Within PBEsol, Au$_{2}$InSn$_{7}$ in P1 (remark: doubtful) is found to have a ΔH$_{mix}$ relative to AuSn$_{4}$ (Ccce) and AuIn$_{4}$ (Ccce) of -4.809 meV atom⁻¹. Mg$_{2}$V$_{2}$IBr$_{7}$ in Cm was studied in rVV10 (remark: not the ground state; doubtful), where its effective mass of electrons equals 2.14 m_e. Mg$_{2}$CdBN$_{3}$ in P6$_{3}$/mmc was studied in PET-OMat-S (machine-learned potential) (remark: without LO-TO splitting), where its top zone-centre optical mode equals 1777 cm^-1. Li$_{7}$TaO$_{6}$ in R3 (-2.4% uniaxial strain along [0001]) was studied in r2SCAN, where its lowest q = 0 optical phonon frequency ν$_{opt}$ (minus sign if imaginary) equals 183.5 cm^-1, its average electronic part of the relative permittivity equals 3.239, its directionally averaged long-wavelength refractive index equals 1.800 and its double refraction (n$_{e}$ − n$_{o}$) equals 0.020. Rb$_{2}$TeBr$_{3}$Cl$_{3}$ in Cm was studied in rev-vdW-DF2 (remark: doubtful: it includes the strain energy of another functional's geometry), where its ΔH$_{mix}$ relative to Rb$_{2}$TeBr$_{6}$ (I4/m) and Rb$_{2}$TeCl$_{6}$ (I4/m) equals 5.690 meV atom⁻¹. Within r2SCAN, HfTiZn$_{2}$ in P4mm is found to have a formation energy per atom of -0.16 eV atom⁻¹. Within r2SCAN, Pt$_{5}$Au in Cmmm is found to have a formation energy per atom of 0.04 eV atom⁻¹. Y$_{3}$ZnAl$_{3}$Si$_{2}$ in P$\bar{6}$2m was studied in PET-OMat-S (machine-learned potential), where its atomic volume equals 19.7 A^3/atom. Sn3GeO8 in P-4m2 (+2% biaxial strain in the (110) plane, other dimensions held) was studied in PBEsol (remark: without LO-TO splitting), where its top zone-centre optical mode equals 718 cm^-1. Ga$_{4}$As$_{2}$PSb in I$\bar{4}$ was studied in HSE06, where its lattice parameter a equals 5.742 Å, its c equals 11.47 Å, its crystal density equals 5.106 g/cm^3 and its mean nearest-neighbor separation equals 2.445 Å. Within r2SCAN, Li$_{2}$Ca$_{2}$BrCl$_{5}$ in P1 is found to have a lowest q = 0 optical phonon frequency ν$_{opt}$ (minus sign if imaginary) of 59.30 cm^-1. Within PBEsol, FeCu4S4 in I-42m (+2% uniaxial strain along [001]) is found to have a density of electronic states g(E) within roughly 0.2 eV on either side of the Fermi level of 0.347 states/eV per atom, a DOS spin polarization near E$_{F}$ of 87.23 %, a maximum spin magnetic moment on a single atom of 2.909 μB, an energy difference ΔE with respect to the unstrained lattice of 1.411 meV atom⁻¹ and an axial stress under uniaxial loading (tensile positive) of 1.395 GPa. Within r2SCAN, Li$_{4}$Ba$_{2}$Ca$_{2}$Sb$_{3}$As in Cm is found to have an atomic volume of 26.9 A^3/atom. LaAuZn$_{2}$Ga in I$\bar{4}$m2 was studied in LDA, where its atomic volume equals 19.0 A^3/atom. zinc-blende cadmium oxide was studied in PBEsol, where its atomic volume equals 16.3 A^3/atom. Experimentally, CdO (Fm-3m) has a volume of 12.94 Å³/atom (diffraction). hexagonal Gd2O3 in P-3m1 was studied in HSE06 (remark: doubtful: the k-points may have missed a band edge, or a crossing of bands), where its theoretical bandgap equals 5.53 eV. In experiments on Gd2O3 (bixbyite, Ia-3), the band gap is 5.3 eV. Within PBEsol, Ge$_{6}$SiC in Pm is found to have an average nearest-neighbor distance for germanium atoms of 2.285 Å. Within HSE06, TaVWRu in P4mm (-4.5% uniaxial strain along [110]) (remark: without LO-TO splitting) is found to have a top zone-centre optical mode of 320 cm^-1. manganese aluminum in Pm$\bar{3}$m (+1.6% biaxial strain in the (110) plane) was studied in M06-SX, where its magnetic moment per atom equals 1.84 μ_B/atom. Within r2SCAN, NiAuCu2 in R3m is found to have a lowest q = 0 optical phonon frequency ν$_{opt}$ (minus sign if imaginary) of 61.18 cm^-1. Within PBEsol, BaLa$_{2}$ZnSe$_{5}$ in I4/mcm (on the lattice of BaLa2ZnS5) is found to have a theoretical bandgap of 0.59 eV. Fe$_{2}$SnGe in Fm$\bar{3}$m was studied in SevenNet-0 (machine-learned potential), where its formation energy per atom equals 0.13 eV atom⁻¹. Within PBEsol, HfV$_{2}$TaC$_{4}$ in Pmm2 is found to have a formation energy per atom of -0.61 eV atom⁻¹. Within DD-RSH-CAM, ScAlN2 in R3m (+1% biaxial strain in the (0001) plane) is found to have a theoretical bandgap of 4.66 eV. RuIrGa$_{2}$ in P4/mmm was studied in HSEsol+SOC, where its theoretical bandgap equals 0.00 eV. Sc$_{2}$TiSiC in P4/mmm was studied in HSE06, where its density of electronic states g(E) within roughly 0.2 eV on either side of the Fermi level equals 0.515 states/eV per atom, its Hill-averaged shear modulus G$_{H}$ equals 98.98 GPa, its Young's modulus E in the Hill approximation equals 238.0 GPa, its C$_{11}$ equals 289.9 GPa, its C$_{12}$ equals 28.83 GPa and its C$_{13}$ equals 59.74 GPa. Li$_{3}$BiS$_{4}$ in I$\bar{4}$2m was studied in PBEsol, where its formation energy per atom equals -0.73 eV atom⁻¹. magnesium acetylide in P4$_{2}$/mnm was studied in vdW-DF3-opt1, where its lowest q = 0 optical phonon frequency ν$_{opt}$ (minus sign if imaginary) equals -109.2 cm^-1. niobium (+2% biaxial strain in the (001) plane) was studied in GFN1-xTB (tight binding), where its energy difference ΔE with respect to the unstrained lattice equals 6.634 meV atom⁻¹ and its mean in-plane normal stress in the tension-positive convention equals 2.579 GPa. Within HSE06, Ta$_{4}$VC$_{2}$N$_{3}$ in P3m1 is found to have a density of electronic states g(E) within roughly 0.2 eV on either side of the Fermi level of 0.356 states/eV per atom. Mn$_{2}$PtB$_{2}$ in Cmmm was studied in LAK (remark: doubtful: it includes the strain energy of another functional's geometry), where its formation energy per atom equals -0.40 eV atom⁻¹. Within MACE-MPA-0 (machine-learned potential), CaAg$_{3}$Ga$_{2}$ in Cmmm (+2% biaxial strain in the (001) plane, other dimensions held) is found to have a lowest q = 0 optical phonon frequency ν$_{opt}$ (minus sign if imaginary) of 29.77 cm^-1.